Relaxed structures from a DFT study of interstitial Ru in MoSe2 (P63/mmc)

They can include metastable forms and reference structures, such as a clean host or a free molecule. Learned potentials proposed many of the starting structures, and made any amorphous part.

A periodic cell (Mo38RuSe76, charge -1, atomic moments summing to 0.9 μB), relaxed in r2SCAN+rVV10:
115
Lattice="-11.5687 -8.5875 0 -13.2214 5.725 0 -6.6107 0 -13.0926" pbc="T T T"
Ru -28.1 -0.953 -12.586
Se -16.629 -7.694 -11.456
Se -14.871 -4.654 -11.453
Se -26.342 -1.964 -11.453
Se -24.78 -4.781 -11.431
Se -21.478 -4.77 -11.435
Se -18.168 -4.773 -11.428
Se -23.119 -1.908 -11.43
Se -19.822 -1.907 -11.436
Se -16.53 -1.891 -11.431
Se -13.211 -1.893 -11.432
Se -9.916 -1.908 -11.434
Se -24.796 0.951 -11.426
Se -21.487 0.951 -11.436
Se -18.18 0.963 -11.437
Se -14.873 0.96 -11.435
Se -11.565 0.956 -11.439
Se -8.275 0.956 -11.43
Se -19.839 3.806 -11.43
Se -16.526 3.829 -11.426
Mo -18.205 -6.668 -9.752
Mo -14.869 -6.678 -9.768
Mo -26.431 -3.844 -9.753
Mo -23.13 -3.819 -9.774
Mo -19.826 -3.815 -9.777
Mo -16.545 -3.792 -9.753
Mo -13.199 -3.79 -9.754
Mo -21.474 -0.957 -9.773
Mo -8.266 -0.955 -9.773
Mo -24.758 -0.946 -9.753
Mo -18.176 -0.942 -9.774
Mo -14.87 -0.945 -9.775
Mo -11.566 -0.944 -9.773
Mo -23.137 1.908 -9.775
Mo -19.838 1.906 -9.773
Mo -16.526 1.914 -9.777
Mo -13.213 1.907 -9.774
Mo -9.919 1.907 -9.773
Mo -18.189 4.744 -9.751
Se -16.522 -7.63 -8.126
Se -21.476 -4.77 -8.119
Se -18.184 -4.761 -8.101
Se -14.871 -4.769 -8.126
Se -11.557 -4.763 -8.103
Se -26.44 -1.908 -8.126
Se -23.117 -1.917 -8.106
Se -19.822 -1.907 -8.117
Se -16.522 -1.885 -8.107
Se -13.218 -1.885 -8.105
Se -9.917 -1.908 -8.118
Se -8.277 0.948 -8.104
Se -21.486 0.951 -8.117
Se -18.178 0.962 -8.118
Se -14.872 0.961 -8.119
Se -11.566 0.958 -8.112
Se -19.848 3.807 -8.103
Se -16.524 3.808 -8.1
Se -13.202 3.807 -8.105
Se -18.177 -6.689 -4.951
Se -14.884 -6.678 -4.951
Se -11.604 -6.669 -4.996
Se -23.147 -3.852 -4.994
Se -19.825 -3.851 -4.993
Se -16.523 -3.82 -4.953
Se -13.229 -3.811 -4.951
Se -9.943 -3.791 -4.994
Se -21.485 -0.954 -5.008
Se -18.147 -0.945 -4.993
Se -8.265 -0.948 -4.952
Se -4.953 -0.947 -4.951
Se -19.806 1.934 -4.996
Se -16.518 1.911 -4.951
Se -9.919 1.899 -4.95
Se -14.879 4.768 -4.955
Se -14.865 -0.953 -4.948
Se -11.576 -0.947 -4.948
Se -13.226 1.899 -4.948
Mo -8.263 -4.727 -3.376
Mo -23.175 -1.93 -3.375
Mo -19.796 -1.929 -3.374
Mo -13.225 -7.63 -3.304
Mo -21.486 -4.765 -3.313
Mo -18.182 -4.777 -3.303
Mo -14.874 -4.773 -3.29
Mo -11.564 -4.774 -3.314
Mo -16.523 -1.904 -3.302
Mo -13.22 -1.907 -3.286
Mo -9.922 -1.907 -3.301
Mo -6.606 -1.908 -3.303
Mo -18.186 0.951 -3.314
Mo -14.875 0.951 -3.285
Mo -11.572 0.955 -3.285
Mo -8.263 0.955 -3.289
Mo -4.958 0.954 -3.287
Mo -16.527 3.817 -3.292
Mo -13.22 3.813 -3.302
Se -21.484 -0.953 -1.796
Se -11.55 -6.69 -1.665
Se -23.136 -3.794 -1.664
Se -19.833 -3.796 -1.664
Se -9.898 -3.829 -1.665
Se -6.63 -3.829 -1.664
Se -18.198 -0.964 -1.663
Se -14.869 -6.681 -1.63
Se -16.532 -3.815 -1.638
Se -13.209 -3.826 -1.635
Se -14.878 -0.958 -1.626
Se -11.564 -0.956 -1.627
Se -8.264 -0.96 -1.637
Se -4.961 -0.958 -1.63
Se -16.541 1.902 -1.635
Se -13.224 1.914 -1.627
Se -9.916 1.923 -1.634
Se -6.613 1.912 -1.628
Se -14.87 4.774 -1.637

A periodic cell (Mo38RuSe76, charge +1, atomic moments summing to 2.7 μB), relaxed in r2SCAN+rVV10:
115
Lattice="-11.5687 -8.5875 0 -13.2214 5.725 0 -6.6107 0 -13.0926" pbc="T T T"
Ru -28.098 -0.955 -12.646
Se -16.627 -7.693 -11.4
Se -24.788 -4.792 -11.434
Se -21.492 -4.767 -11.439
Se -18.189 -4.766 -11.437
Se -14.874 -4.657 -11.4
Se -26.344 -1.97 -11.402
Se -23.122 -1.904 -11.432
Se -19.832 -1.907 -11.44
Se -16.539 -1.898 -11.435
Se -13.204 -1.898 -11.434
Se -9.91 -1.906 -11.439
Se -14.875 0.945 -11.44
Se -24.78 0.959 -11.436
Se -21.484 0.951 -11.44
Se -18.183 0.952 -11.441
Se -11.569 0.953 -11.444
Se -8.282 0.962 -11.434
Se -19.837 3.799 -11.434
Se -16.528 3.803 -11.434
Mo -18.211 -6.654 -9.759
Mo -14.874 -6.681 -9.768
Mo -26.45 -3.859 -9.757
Mo -23.143 -3.817 -9.778
Mo -19.834 -3.815 -9.779
Mo -16.563 -3.803 -9.758
Mo -13.184 -3.803 -9.758
Mo -21.477 -0.955 -9.775
Mo -14.872 -0.959 -9.78
Mo -8.26 -0.951 -9.779
Mo -24.761 -0.931 -9.757
Mo -18.182 -0.949 -9.777
Mo -11.561 -0.946 -9.777
Mo -23.134 1.909 -9.778
Mo -19.835 1.902 -9.776
Mo -16.528 1.903 -9.779
Mo -13.218 1.896 -9.778
Mo -9.927 1.91 -9.778
Mo -18.174 4.731 -9.757
Se -16.528 -7.634 -8.12
Se -21.49 -4.768 -8.121
Se -18.196 -4.761 -8.095
Se -14.873 -4.771 -8.121
Se -11.551 -4.762 -8.094
Se -26.443 -1.912 -8.121
Se -23.124 -1.914 -8.109
Se -19.83 -1.907 -8.117
Se -16.53 -1.896 -8.111
Se -13.212 -1.894 -8.11
Se -9.91 -1.905 -8.122
Se -14.874 0.946 -8.122
Se -21.482 0.953 -8.117
Se -18.18 0.953 -8.118
Se -11.569 0.954 -8.114
Se -8.28 0.954 -8.11
Se -19.842 3.805 -8.109
Se -16.527 3.793 -8.092
Se -13.214 3.799 -8.11
Se -18.174 -6.691 -4.957
Se -14.885 -6.679 -4.956
Se -11.613 -6.67 -5.013
Se -23.153 -3.86 -5.015
Se -19.817 -3.86 -5.013
Se -16.516 -3.823 -4.961
Se -13.231 -3.808 -4.96
Se -9.944 -3.78 -5.013
Se -21.483 -0.954 -5.039
Se -14.86 -0.954 -4.955
Se -18.134 -0.947 -5.014
Se -11.575 -0.943 -4.955
Se -8.263 -0.942 -4.96
Se -4.951 -0.944 -4.956
Se -19.802 1.943 -5.016
Se -16.514 1.912 -4.958
Se -13.227 1.896 -4.955
Se -9.918 1.895 -4.959
Se -14.884 4.765 -4.96
Mo -8.262 -4.714 -3.405
Mo -23.185 -1.937 -3.405
Mo -19.783 -1.937 -3.404
Mo -13.227 -7.631 -3.311
Mo -21.485 -4.764 -3.331
Mo -18.177 -4.778 -3.311
Mo -14.871 -4.774 -3.295
Mo -11.561 -4.774 -3.331
Mo -16.519 -1.908 -3.311
Mo -13.216 -1.907 -3.292
Mo -9.92 -1.902 -3.31
Mo -6.606 -1.905 -3.311
Mo -18.186 0.949 -3.331
Mo -14.874 0.949 -3.291
Mo -11.572 0.957 -3.291
Mo -8.261 0.957 -3.295
Mo -4.957 0.955 -3.29
Mo -16.529 3.816 -3.295
Mo -13.222 3.81 -3.31
Se -21.484 -0.954 -1.894
Se -11.549 -6.688 -1.683
Se -23.136 -3.795 -1.682
Se -19.832 -3.796 -1.684
Se -9.896 -3.828 -1.683
Se -6.628 -3.828 -1.683
Se -18.197 -0.964 -1.683
Se -14.867 -6.681 -1.634
Se -16.528 -3.816 -1.645
Se -13.203 -3.827 -1.645
Se -14.876 -0.961 -1.634
Se -11.562 -0.953 -1.633
Se -8.262 -0.956 -1.644
Se -4.962 -0.958 -1.635
Se -16.544 1.898 -1.645
Se -13.225 1.914 -1.633
Se -9.916 1.929 -1.645
Se -6.611 1.915 -1.634
Se -14.871 4.772 -1.645

A periodic cell (Mo18RuSe36, charge +2), relaxed in r2SCAN+rVV10 with forces of up to 0.11 eV/Å left:
55
Lattice="9.916 0 0 4.958 8.5875 0 0 0 13.0926" pbc="T T T"
Se 1.631 0.928 1.544
Se 4.962 0.93 1.537
Se 8.26 0.921 1.533
Se 6.624 3.826 1.534
Se 9.904 3.814 1.527
Se 8.248 6.668 1.545
Se 11.576 6.651 1.545
Se 3.303 3.796 1.56
Se 4.947 6.649 1.556
Mo 3.295 1.867 3.172
Mo 6.625 1.912 3.179
Mo 9.884 1.922 3.185
Mo 4.978 4.73 3.216
Mo 11.531 4.738 3.208
Mo 8.265 4.763 3.219
Mo 6.597 7.596 3.215
Mo 9.922 7.592 3.197
Mo 13.215 7.607 3.217
Se 1.565 0.934 4.823
Se 5.082 0.895 4.831
Se 8.261 0.953 4.851
Se 3.295 3.833 4.86
Se 6.626 3.8 4.867
Se 9.906 3.806 4.876
Se 4.954 6.646 4.869
Se 8.269 6.676 4.868
Se 11.569 6.654 4.871
Ru 3.335 1.814 6.05
Se 6.608 1.895 8.2
Se 9.92 1.892 8.206
Se 4.952 4.766 8.2
Se 8.273 4.768 8.194
Se 11.583 4.777 8.196
Se 6.61 7.638 8.196
Se 9.926 7.643 8.194
Se 13.225 7.628 8.19
Se 3.295 1.909 8.377
Mo 6.613 3.811 9.844
Mo 9.938 3.815 9.847
Mo 4.971 6.677 9.846
Mo 8.274 6.694 9.843
Mo 1.614 0.933 9.901
Mo 5.004 0.938 9.896
Mo 8.268 0.957 9.851
Mo 3.31 3.87 9.897
Mo 11.573 6.683 9.851
Se 3.307 1.909 11.53
Se 6.634 1.916 11.527
Se 9.894 1.914 11.527
Se 4.982 4.781 11.525
Se 8.271 4.772 11.489
Se 11.556 4.787 11.529
Se 6.613 7.608 11.524
Se 9.923 7.613 11.524
Se 13.227 7.629 11.504

A periodic cell (Mo18RuSe36, atomic moments summing to 1.8 μB), relaxed in r2SCAN+rVV10:
55
Lattice="9.916 0 0 4.958 8.5875 0 0 0 13.0926" pbc="T T T"
Ru 3.266 1.806 0.487
Se 1.492 0.896 1.687
Se 5.08 0.94 1.688
Se 8.261 0.969 1.703
Se 6.628 3.825 1.687
Se 9.915 3.818 1.689
Se 3.326 3.872 1.666
Se 4.956 6.667 1.688
Se 8.263 6.7 1.687
Se 11.578 6.677 1.681
Mo 3.303 1.886 3.34
Mo 8.27 4.782 3.339
Mo 11.554 4.769 3.345
Mo 9.926 7.622 3.345
Mo 13.218 7.627 3.343
Mo 6.634 1.935 3.376
Mo 9.882 1.925 3.384
Mo 4.981 4.763 3.351
Mo 6.59 7.613 3.358
Se 8.259 0.942 5.029
Se 1.657 0.961 4.997
Se 4.959 0.959 4.993
Se 3.307 3.801 4.979
Se 6.632 3.844 5.018
Se 9.916 3.843 5.016
Se 4.948 6.673 5.011
Se 8.271 6.691 5.002
Se 11.577 6.677 5.003
Se 3.306 1.913 8.079
Se 6.633 1.921 8.083
Se 9.895 1.917 8.088
Se 4.978 4.786 8.088
Se 8.263 4.773 8.122
Se 11.546 4.783 8.088
Se 6.606 7.612 8.088
Se 9.915 7.607 8.085
Se 13.219 7.631 8.117
Mo 1.624 0.941 9.712
Mo 4.998 0.937 9.707
Mo 3.309 3.868 9.715
Mo 8.265 0.966 9.763
Mo 6.608 3.817 9.766
Mo 9.925 3.815 9.766
Mo 4.968 6.681 9.766
Mo 8.264 6.694 9.766
Mo 11.56 6.678 9.762
Se 3.316 1.919 11.264
Se 6.596 1.897 11.412
Se 9.928 1.896 11.414
Se 4.945 4.768 11.416
Se 8.262 4.771 11.424
Se 11.577 4.769 11.417
Se 9.917 7.648 11.416
Se 13.216 7.631 11.42
Se 6.607 7.653 11.417

A periodic cell (Mo18RuSe36, charge +2), relaxed in HSE06:
55
Lattice="9.916 0 0 4.958 8.5875 0 0 0 13.0926" pbc="T T T"
Se 4.959 0.951 1.643
Se 3.298 3.827 1.642
Se 6.625 3.829 1.632
Se 1.588 0.919 1.705
Se 8.329 0.918 1.7
Se 9.917 3.813 1.675
Se 8.256 6.689 1.676
Se 11.579 6.69 1.679
Se 4.956 6.761 1.702
Mo 3.307 1.913 3.261
Mo 6.604 1.916 3.258
Mo 4.958 4.764 3.259
Mo 8.259 4.771 3.298
Mo 11.566 4.771 3.3
Mo 9.912 7.636 3.3
Mo 9.91 1.927 3.352
Mo 6.621 7.622 3.354
Mo 13.203 7.625 3.355
Se 4.962 0.981 4.91
Se 3.326 3.813 4.91
Se 6.595 3.811 4.909
Se 1.682 0.975 4.952
Se 8.234 0.976 4.955
Se 9.917 3.846 4.956
Se 4.958 6.648 4.956
Se 8.287 6.67 4.957
Se 11.546 6.67 4.96
Se 3.327 1.917 8.127
Se 6.586 1.917 8.128
Se 9.917 1.939 8.13
Se 4.956 4.741 8.13
Se 6.64 7.612 8.131
Se 13.192 7.612 8.134
Se 8.279 4.777 8.177
Se 11.548 4.774 8.176
Se 9.912 7.607 8.177
Mo 1.67 0.962 9.733
Mo 8.253 0.967 9.732
Mo 4.965 6.66 9.734
Mo 4.961 0.951 9.786
Mo 3.307 3.817 9.786
Mo 6.614 3.817 9.787
Mo 9.915 3.823 9.827
Mo 8.269 6.671 9.828
Mo 11.566 6.674 9.826
Se 9.917 1.827 11.385
Se 3.295 1.898 11.408
Se 6.617 1.899 11.41
Se 4.956 4.774 11.411
Se 11.576 4.761 11.445
Se 9.915 7.636 11.443
Se 6.545 7.668 11.387
Se 13.287 7.669 11.379
Se 8.248 4.758 11.453
Ru 14.871 8.586 13.089

A periodic cell (Mo18RuSe36, charge +1, net moment 3 μB), relaxed in HSE06 with forces of up to 0.15 eV/Å left:
55
Lattice="9.916 0 0 4.958 8.5875 0 0 0 13.0926" pbc="T T T"
Ru 3.295 1.901 0.465
Se 1.548 0.897 1.741
Se 5.053 0.91 1.744
Se 8.261 0.964 1.728
Se 6.619 3.823 1.721
Se 9.915 3.821 1.72
Se 3.312 3.919 1.745
Se 4.963 6.674 1.727
Se 8.265 6.68 1.72
Se 11.567 6.679 1.721
Mo 3.296 1.9 3.341
Mo 6.624 1.927 3.373
Mo 9.891 1.923 3.374
Mo 4.981 4.772 3.372
Mo 8.264 4.771 3.353
Mo 11.544 4.778 3.368
Mo 6.61 7.604 3.373
Mo 9.911 7.607 3.369
Mo 13.215 7.628 3.356
Se 8.26 0.948 5.007
Se 1.659 0.958 4.986
Se 4.948 0.96 4.983
Se 3.305 3.805 4.982
Se 6.627 3.827 5.009
Se 9.909 3.824 5.007
Se 4.951 6.679 5.006
Se 8.266 6.673 5.006
Se 11.573 6.681 5.005
Se 3.306 1.908 8.086
Se 6.635 1.918 8.094
Se 9.892 1.915 8.094
Se 4.98 4.786 8.094
Se 8.265 4.771 8.129
Se 11.548 4.786 8.093
Se 6.604 7.608 8.094
Se 9.92 7.607 8.092
Se 13.22 7.631 8.127
Mo 1.617 0.933 9.697
Mo 5.004 0.932 9.698
Mo 3.309 3.869 9.698
Mo 8.267 0.965 9.752
Mo 6.609 3.816 9.752
Mo 9.93 3.814 9.751
Mo 4.969 6.677 9.752
Mo 8.267 6.694 9.75
Mo 11.563 6.676 9.751
Se 3.305 1.907 11.197
Se 6.601 1.898 11.379
Se 9.926 1.897 11.379
Se 4.946 4.766 11.38
Se 8.265 4.771 11.383
Se 11.579 4.767 11.382
Se 6.606 7.645 11.379
Se 9.919 7.643 11.381
Se 13.219 7.63 11.385

A periodic cell (Mo18RuSe36, net moment 2 μB), relaxed in HSE06:
55
Lattice="9.916 0 0 4.958 8.5875 0 0 0 13.0926" pbc="T T T"
Ru 3.195 1.929 0.489
Se 1.524 0.85 1.71
Se 5.013 0.947 1.694
Se 8.252 0.96 1.715
Se 6.622 3.829 1.716
Se 9.933 3.808 1.715
Se 3.349 3.924 1.717
Se 4.966 6.672 1.728
Se 8.263 6.679 1.716
Se 11.572 6.689 1.707
Mo 3.284 1.912 3.331
Mo 8.276 4.767 3.344
Mo 11.566 4.784 3.348
Mo 9.911 7.619 3.348
Mo 13.215 7.632 3.35
Mo 6.617 1.927 3.355
Mo 9.89 1.898 3.361
Mo 4.988 4.777 3.378
Mo 6.608 7.593 3.384
Se 8.252 0.949 4.996
Se 1.662 0.955 4.978
Se 4.941 0.965 4.959
Se 3.308 3.81 4.973
Se 6.643 3.821 4.999
Se 9.928 3.817 4.985
Se 4.947 6.681 5.011
Se 8.287 6.668 4.996
Se 11.57 6.686 4.988
Se 3.311 1.907 8.098
Se 6.634 1.916 8.105
Se 9.898 1.914 8.107
Se 4.98 4.783 8.102
Se 8.266 4.77 8.137
Se 11.547 4.781 8.103
Se 6.608 7.612 8.104
Se 9.918 7.609 8.104
Se 13.219 7.631 8.133
Mo 1.632 0.94 9.713
Mo 4.999 0.936 9.715
Mo 3.311 3.859 9.709
Mo 8.269 0.965 9.761
Mo 6.609 3.815 9.76
Mo 9.929 3.813 9.761
Mo 4.971 6.678 9.757
Mo 8.267 6.692 9.76
Mo 11.563 6.674 9.757
Se 3.321 1.912 11.257
Se 6.601 1.897 11.39
Se 9.933 1.895 11.391
Se 4.944 4.765 11.386
Se 8.263 4.77 11.394
Se 11.583 4.763 11.389
Se 6.608 7.649 11.388
Se 9.921 7.641 11.39
Se 13.219 7.629 11.391

A periodic cell (Mo18RuSe36, charge -1, net moment 1 μB), relaxed in HSE06:
55
Lattice="9.916 0 0 4.958 8.5875 0 0 0 13.0926" pbc="T T T"
Ru 3.285 1.899 0.519
Se 1.548 0.899 1.668
Se 5.044 0.921 1.677
Se 8.264 0.962 1.716
Se 6.607 3.816 1.712
Se 9.926 3.816 1.714
Se 3.316 3.91 1.676
Se 4.961 6.677 1.714
Se 8.266 6.69 1.713
Se 11.574 6.681 1.71
Mo 3.298 1.9 3.329
Mo 8.262 4.769 3.338
Mo 13.219 7.63 3.345
Mo 6.623 1.912 3.357
Mo 9.892 1.911 3.364
Mo 4.965 4.778 3.355
Mo 11.556 4.781 3.359
Mo 6.6 7.612 3.36
Mo 9.92 7.615 3.356
Se 8.259 0.946 4.996
Se 1.662 0.96 4.963
Se 4.946 0.959 4.96
Se 3.304 3.801 4.961
Se 6.623 3.824 4.984
Se 9.909 3.825 4.985
Se 4.949 6.679 4.994
Se 8.267 6.674 4.981
Se 11.579 6.685 4.992
Se 3.305 1.909 8.108
Se 6.63 1.921 8.109
Se 9.9 1.917 8.111
Se 4.978 4.778 8.112
Se 8.266 4.771 8.143
Se 11.55 4.778 8.11
Se 6.609 7.614 8.11
Se 9.916 7.611 8.108
Se 13.222 7.633 8.135
Mo 1.631 0.941 9.723
Mo 4.99 0.939 9.72
Mo 3.308 3.852 9.723
Mo 8.266 0.967 9.761
Mo 6.61 3.815 9.766
Mo 9.928 3.813 9.767
Mo 4.97 6.676 9.761
Mo 8.266 6.693 9.766
Mo 11.562 6.676 9.755
Se 3.309 1.906 11.306
Se 6.595 1.897 11.395
Se 9.93 1.894 11.396
Se 4.943 4.763 11.395
Se 8.264 4.772 11.402
Se 11.583 4.768 11.393
Se 9.921 7.647 11.392
Se 13.219 7.631 11.393
Se 6.606 7.65 11.396

A periodic cell (Mo18RuSe36, charge -2), relaxed in HSE06:
55
Lattice="9.916 0 0 4.958 8.5875 0 0 0 13.0926" pbc="T T T"
Ru 3.287 1.892 0.557
Se 1.514 0.881 1.63
Se 5.082 0.906 1.633
Se 3.321 3.942 1.631
Se 8.26 0.965 1.722
Se 6.614 3.819 1.713
Se 9.92 3.816 1.713
Se 4.96 6.673 1.72
Se 8.264 6.685 1.712
Se 11.573 6.68 1.719
Mo 3.295 1.9 3.276
Mo 8.265 4.772 3.346
Mo 13.218 7.63 3.347
Mo 6.625 1.927 3.368
Mo 9.888 1.92 3.368
Mo 4.979 4.772 3.365
Mo 11.552 4.774 3.357
Mo 6.605 7.604 3.365
Mo 9.912 7.613 3.357
Se 1.681 0.971 4.945
Se 4.923 0.972 4.942
Se 3.304 3.777 4.943
Se 8.258 0.946 5
Se 6.626 3.828 4.996
Se 9.912 3.824 4.989
Se 4.949 6.679 4.997
Se 8.266 6.678 4.986
Se 11.575 6.682 4.988
Se 3.306 1.909 8.111
Se 6.626 1.92 8.113
Se 9.899 1.916 8.111
Se 4.976 4.776 8.115
Se 8.267 4.771 8.143
Se 11.553 4.777 8.114
Se 6.609 7.614 8.11
Se 9.916 7.616 8.112
Se 13.222 7.633 8.136
Mo 1.634 0.942 9.723
Mo 4.982 0.943 9.727
Mo 3.308 3.844 9.73
Mo 8.266 0.967 9.763
Mo 6.612 3.816 9.767
Mo 9.929 3.812 9.768
Mo 4.971 6.677 9.762
Mo 8.265 6.694 9.766
Mo 11.563 6.677 9.758
Se 3.299 1.903 11.353
Se 6.592 1.899 11.398
Se 9.935 1.894 11.399
Se 4.945 4.761 11.397
Se 8.267 4.772 11.403
Se 11.584 4.765 11.397
Se 9.918 7.649 11.396
Se 13.221 7.632 11.395
Se 6.61 7.654 11.398

A periodic cell (Mo18RuSe36, charge +2, net moment 2 μB), relaxed in HSE06:
55
Lattice="9.916 0 0 4.958 8.5875 0 0 0 13.0926" pbc="T T T"
Ru 3.301 1.911 0.466
Se 1.577 0.912 1.744
Se 5.03 0.918 1.745
Se 8.263 0.961 1.705
Se 6.615 3.82 1.697
Se 9.918 3.82 1.698
Se 3.308 3.901 1.747
Se 4.964 6.677 1.704
Se 8.266 6.681 1.697
Se 11.568 6.68 1.695
Mo 3.297 1.901 3.34
Mo 6.624 1.921 3.342
Mo 9.892 1.918 3.344
Mo 4.977 4.775 3.342
Mo 8.261 4.769 3.323
Mo 11.543 4.781 3.343
Mo 6.608 7.606 3.344
Mo 9.913 7.606 3.343
Mo 13.215 7.628 3.333
Se 8.26 0.948 4.983
Se 1.647 0.951 4.976
Se 4.96 0.952 4.972
Se 3.305 3.821 4.97
Se 6.625 3.825 4.983
Se 9.907 3.825 4.983
Se 4.952 6.679 4.983
Se 8.266 6.669 4.983
Se 11.573 6.682 4.986
Se 3.307 1.908 8.112
Se 6.634 1.917 8.113
Se 9.894 1.915 8.114
Se 4.979 4.784 8.113
Se 8.265 4.771 8.147
Se 11.549 4.785 8.112
Se 6.605 7.609 8.113
Se 9.92 7.606 8.111
Se 13.219 7.63 8.142
Mo 1.615 0.933 9.725
Mo 5.008 0.929 9.723
Mo 3.309 3.873 9.724
Mo 8.267 0.965 9.77
Mo 6.608 3.816 9.772
Mo 9.93 3.815 9.771
Mo 4.969 6.677 9.769
Mo 8.267 6.695 9.771
Mo 11.564 6.676 9.769
Se 3.308 1.908 11.208
Se 6.606 1.897 11.398
Se 9.918 1.897 11.398
Se 4.948 4.772 11.399
Se 8.264 4.771 11.401
Se 11.576 4.772 11.403
Se 6.601 7.639 11.398
Se 9.922 7.637 11.401
Se 13.218 7.63 11.402

A periodic cell (Mo18RuSe36), relaxed in HSE06:
55
Lattice="9.916 0 0 4.958 8.5875 0 0 0 13.0926" pbc="T T T"
Ru 3.288 1.905 0.496
Se 1.581 0.917 1.7
Se 5.015 0.933 1.701
Se 8.265 0.96 1.704
Se 6.602 3.813 1.7
Se 9.929 3.815 1.705
Se 3.313 3.883 1.702
Se 4.961 6.679 1.702
Se 8.267 6.692 1.704
Se 11.576 6.683 1.694
Mo 6.622 1.905 3.34
Mo 9.893 1.903 3.348
Mo 4.96 4.781 3.34
Mo 8.26 4.767 3.321
Mo 11.561 4.786 3.344
Mo 6.595 7.615 3.345
Mo 9.926 7.617 3.34
Mo 13.219 7.63 3.336
Mo 3.296 1.9 3.355
Se 1.644 0.949 4.97
Se 4.964 0.949 4.963
Se 8.259 0.946 4.984
Se 3.304 3.822 4.966
Se 6.622 3.823 4.968
Se 9.909 3.826 4.97
Se 4.95 6.679 4.984
Se 8.269 6.671 4.966
Se 11.58 6.686 4.983
Se 3.306 1.908 8.118
Se 6.63 1.921 8.116
Se 9.9 1.917 8.118
Se 4.978 4.779 8.118
Se 11.549 4.779 8.116
Se 6.609 7.614 8.118
Se 9.915 7.61 8.115
Se 13.222 7.632 8.14
Se 8.265 4.771 8.15
Mo 1.627 0.939 9.733
Mo 4.995 0.936 9.729
Mo 3.308 3.858 9.731
Mo 8.266 0.967 9.767
Mo 6.609 3.815 9.774
Mo 9.928 3.814 9.774
Mo 4.97 6.676 9.767
Mo 8.266 6.693 9.774
Mo 11.562 6.675 9.762
Se 3.313 1.907 11.285
Se 6.601 1.895 11.401
Se 9.924 1.894 11.401
Se 4.944 4.768 11.401
Se 8.264 4.771 11.408
Se 11.581 4.771 11.401
Se 6.602 7.645 11.401
Se 9.924 7.642 11.4
Se 13.219 7.631 11.398

A periodic cell (Mo18RuSe36, net moment 2 μB), relaxed in HSE06:
55
Lattice="9.916 0 0 4.958 8.5875 0 0 0 13.0926" pbc="T T T"
Ru 3.207 1.879 0.488
Se 1.502 0.858 1.709
Se 5.031 0.95 1.703
Se 8.254 0.963 1.718
Se 6.626 3.828 1.714
Se 9.926 3.811 1.713
Se 3.345 3.9 1.713
Se 4.962 6.671 1.723
Se 8.262 6.686 1.713
Se 11.574 6.686 1.705
Mo 3.292 1.904 3.329
Mo 8.275 4.773 3.342
Mo 11.562 4.779 3.346
Mo 9.916 7.621 3.347
Mo 13.216 7.631 3.348
Mo 6.623 1.932 3.362
Mo 9.885 1.908 3.37
Mo 4.988 4.774 3.37
Mo 6.602 7.598 3.378
Se 8.255 0.948 5.001
Se 1.661 0.958 4.975
Se 4.947 0.963 4.963
Se 3.308 3.807 4.967
Se 6.642 3.83 4.999
Se 9.925 3.828 4.988
Se 4.947 6.678 5.005
Se 8.284 6.676 4.991
Se 11.572 6.683 4.985
Se 3.31 1.909 8.098
Se 6.635 1.917 8.104
Se 9.899 1.915 8.109
Se 4.98 4.784 8.104
Se 8.265 4.771 8.139
Se 11.546 4.782 8.104
Se 6.609 7.613 8.107
Se 9.917 7.607 8.104
Se 13.22 7.631 8.135
Mo 1.633 0.942 9.714
Mo 4.999 0.936 9.711
Mo 3.311 3.862 9.71
Mo 8.268 0.965 9.762
Mo 6.608 3.815 9.762
Mo 9.927 3.813 9.763
Mo 4.97 6.678 9.76
Mo 8.266 6.692 9.762
Mo 11.562 6.675 9.758
Se 3.327 1.919 11.252
Se 6.599 1.896 11.389
Se 9.933 1.895 11.392
Se 4.944 4.765 11.388
Se 8.262 4.769 11.397
Se 11.581 4.765 11.391
Se 9.92 7.643 11.391
Se 13.218 7.629 11.393
Se 6.609 7.651 11.39

A periodic cell (Mo18RuSe36, charge +1, net moment 1 μB), relaxed in HSE06:
55
Lattice="9.916 0 0 4.958 8.5875 0 0 0 13.0926" pbc="T T T"
Ru 3.283 1.972 0.475
Se 1.599 0.897 1.729
Se 5.002 0.916 1.724
Se 8.261 0.957 1.701
Se 6.607 3.82 1.703
Se 9.928 3.816 1.704
Se 3.313 3.938 1.736
Se 4.967 6.679 1.711
Se 8.267 6.672 1.701
Se 11.566 6.684 1.701
Mo 3.293 1.908 3.346
Mo 6.617 1.913 3.337
Mo 9.897 1.905 3.34
Mo 8.263 4.761 3.329
Mo 9.908 7.604 3.35
Mo 13.216 7.63 3.337
Mo 4.974 4.783 3.359
Mo 11.551 4.79 3.355
Mo 6.615 7.6 3.356
Se 1.648 0.948 4.973
Se 8.258 0.95 4.979
Se 4.956 0.953 4.966
Se 3.304 3.821 4.979
Se 6.629 3.812 4.983
Se 9.909 3.81 4.98
Se 4.951 6.684 4.994
Se 8.27 6.658 4.989
Se 11.573 6.689 4.992
Se 3.307 1.904 8.108
Se 6.633 1.918 8.112
Se 9.894 1.916 8.111
Se 4.979 4.781 8.11
Se 8.265 4.772 8.144
Se 11.549 4.782 8.109
Se 6.606 7.609 8.11
Se 9.92 7.608 8.109
Se 13.22 7.632 8.138
Mo 1.619 0.933 9.72
Mo 5.002 0.931 9.723
Mo 3.309 3.862 9.719
Mo 8.267 0.965 9.767
Mo 6.609 3.816 9.768
Mo 9.929 3.815 9.767
Mo 4.969 6.675 9.764
Mo 8.268 6.694 9.767
Mo 11.565 6.675 9.763
Se 3.305 1.899 11.234
Se 6.604 1.897 11.397
Se 9.922 1.897 11.396
Se 4.945 4.766 11.395
Se 8.265 4.772 11.4
Se 11.581 4.767 11.397
Se 6.602 7.641 11.394
Se 9.924 7.638 11.397
Se 13.22 7.63 11.398
